Simulation summary

HSE06 hybrid DFT run on rhombohedral lead zinc tungstate (space group R3) finished: calculated band-gap energy = 3.57 eV
HSE06 hybrid DFT run on orthorhombic Cs2BeTiO4 (space group Imm2) finished: calculated band-gap energy = 5.49 eV
HSE06 hybrid DFT run on KBiTi2O6 (space group I4mm) finished: calculated band-gap energy = 4.08 eV [measured: K0.5Bi0.5TiO3 (alloy, P4mm): optical gap = 3.01 eV (ceramic, direct-gap Tauc plot, UV-visible Tauc plot)]
HSE06 hybrid DFT run on tetragonal Rb4AuCl3 (space group P4/mmm) finished: calculated band-gap energy = 2.80 eV
r²SCAN+rVV10 run on tetragonal Rb2TeBr2Cl4 (space group I4/m) finished: calculated band-gap energy = 2.38 eV
r2SCAN meta-GGA run on rhombohedral calcium hexafluorotitanate (space group R-3) finished: calculated band-gap energy = 5.50 eV
DD-RSH-CAM with spin-orbit coupling run on orthorhombic bismuth sulfoiodide (space group Pmmn) finished: calculated band-gap energy = 1.54 eV [measured: BiSI (Pnma): band gap = 1.56 eV (experimental value quoted from Springer Materials)]
HSE06 hybrid DFT run on monoclinic zirconium trichloride (space group C2/m) finished: calculated band-gap energy = 1.18 eV
rev-vdW-DF2 run on Mg2BeBr6 (space group P-31m) finished: calculated band-gap energy = 4.25 eV
HSE06 hybrid DFT run on antiperovskite rubidium auride oxide (space group Pm-3m) finished: calculated band-gap energy = 1.03 eV
DD-RSH-CAM with spin-orbit coupling run on pseudocubic cadmium indium selenide finished: calculated band-gap energy = 2.15 eV [measured: band gap = 1.61 eV (α, 83 K, indirect, photoconductivity)]
HSE06 hybrid DFT run on cubic WMnSb (space group F-43m) finished: calculated band-gap energy = 0.26 eV
HSE06 hybrid DFT run on rhombohedral Cs2K2CdP2 (space group R-3m) finished: calculated band-gap energy = 1.42 eV
HSE06 hybrid DFT run on epsilon-gallium selenide finished: calculated band-gap energy = 2.22 eV [measured: band gap = 1.98 eV (modulated reflectance at room temperature)]
DFT (PBE) run on rhombohedral NaAu4Hg2 (space group R-3m) finished: calculated band-gap energy = 0.00 eV
HSE06 hybrid DFT run on cubic platinum diarsenide (space group Pa-3) finished: calculated band-gap energy = 0.62 eV [measured: band gap = 0.8 eV (thermal gap)]
HSE06 hybrid DFT run on BaIr2P2 (space group P3121) finished: calculated band-gap energy = 0.00 eV
HSE06 hybrid DFT run on KBF4 (space group I41/amd) finished: calculated band-gap energy = 10.32 eV
HSE06 hybrid DFT run on orthorhombic MnSbO4 (space group Cmmm) finished: calculated band-gap energy = 3.39 eV
HSE06 hybrid DFT run on LiH2PO4 (space group Pna21) finished: calculated band-gap energy = 7.55 eV
r2SCAN meta-GGA run on monoclinic NaCa(CN2)(N3) (space group P2/m) finished: calculated band-gap energy = 3.18 eV
r2SCAN meta-GGA run on tetragonal Rh3H8 (space group I4/mmm) finished: calculated band-gap energy = 0.00 eV
r²SCAN+rVV10 run on orthorhombic ytterbium(II) bromide (space group Pbcn) finished: calculated band-gap energy = 0.98 eV
r2SCAN meta-GGA run on monoclinic Ra3Ga3NbSi2O14 (space group C2) finished: calculated band-gap energy = 3.91 eV